| formula | space group | system | theory | remark | static dielectric constant | observed |
|---|---|---|---|---|---|---|
| tetragonal magnesium antimonate (MgSb$_2$O$_6$) | #136 | - | PBEsol | doubtful | 11 | - |
| anti-Ruddlesden-Popper Ca$_4$OSb$_2$ | #139 | +0.8% equibiaxial strain in (001) | PBEsol | doubtful | 26 | - |
| cubic hafnium silicate (HfSiO$_4$) | #216 | - | PBE | - | 4 | HfSiO4 (I41/amd): static permittivity = 9.71 (powder, LCR meter at 1 MHz) |
| rhombohedral ordered AlP$_{0.5}$As$_{0.5}$ | #160 | - | PBE | - | 11 | - |
| lithium niobite (LiNbO$_2$) | - | - | PBEsol | - | 14 | - |
| Ge2SiN4 | Cc | -2% uniaxial strain along [010] | PBEsol | - | 11 | - |
| tetragonal aluminum gallium phosphide AlGa$_2$P$_3$ | #119 | +2% equibiaxial strain in (001) | PBEsol | - | 12 | - |
| monoclinic sodium azide (NaN$_3$) | #12 | - | PBEsol | - | 5 | NaN3 (R-3m): static permittivity = 6.4 |
| trigonal ordered Ga$_{0.5}$Al$_{0.5}$N | #156 | - | LDA | - | 9 | - |
| rhombohedral ordered Ga$_{0.2}$Al$_{0.8}$P$_{0.2}$As$_{0.8}$ | #160 | -1% equibiaxial strain in (0001) | PBE | - | 12 | - |
| monoclinic magnesium cadmium beryllium sulfide Mg$_2$CdBeS$_4$ | #8 | - | PBEsol | - | 8 | - |
| orthorhombic Al$_3$As$_2$P | #44 | uniaxially strained by -1.5% along [010] | PBEsol | - | 11 | - |
| tetragonal hafnium oxide (HfO$_2$) | #137 | - | r2SCAN | - | 126 | HfO2 (phase not stated): static permittivity = 25 (gate dielectric) |
| orthorhombic ordered Ge$_{0.5}$Si$_{0.5}$O$_2$ | #65 | uniaxially strained by -1.5% along [100] | PBEsol | - | 12 | - |
| fluorite-type BaBr2 | Fm-3m | - | PBE | - | 9 | - |
| monoclinic ordered MgSn$_{0.5}$Si$_{0.5}$O$_3$ | #8 | - | PBEsol | - | 10 | - |
| dolomite-type B$_2$O$_6$SnSr | - | - | PBE | - | 10 | - |
| orthorhombic gallium(III) sulfide (Ga$_2$S$_3$) | #44 | at a pressure of 6 GPa | LDA | - | 11 | Ga2S3 (γ, F-43m) at ambient pressure: static permittivity = 7.5 (298 K, infrared reflectivity) |
| paratellurite (tellurium dioxide) | - | uniaxially strained by -3.6% along [110] | PBEsol | - | 25 | unstrained TeO2 (P41212): static permittivity = 23.4 (single crystal, 298 K) |
| HfZrO4 | Cmmm | - | PBEsol | - | 30 | Hf0.5Zr0.5O2 (orthorhombic Pca2_1 (ferroelectric), Pca21): static permittivity = 32 (film, 10 nm, 300 K, capacitance-electric field measurement) |
| NaMgAs | P4/nmm | -0.5% uniaxial strain along [100] | r2SCAN | - | 16 | - |
| tetragonal AgBaGeLiSe$_4$ | #82 | uniaxially strained by +1% along [001] | r2SCAN | doubtful | 10 | - |
| w-BN | P63mc | at 8 GPa | LDA | - | 7 | BN (hexagonal, P63/mmc) at ambient pressure: static permittivity = 4.15 (ceramic, 298 K, hot-pressed, field parallel to pressing direction, 100 Hz to 100 MHz) |
| trigonal cadmium metaarsenate (CdAs$_2$O$_6$) | #162 | +1.5% equibiaxial strain in (0001) | PBEsol | - | 12 | - |